NaMnAsO4 (Pnma): theory against experiment

### Volume
| source | value | notes |
|---|---|---|
| r2SCAN+U | 12.77 Å³/atom | calculated |
| PBE+U | 13.38 Å³/atom | calculated |
| r2SCAN+rVV10 | 12.53 Å³/atom | calculated |
| lab | 12.76 Å³/atom | diffraction |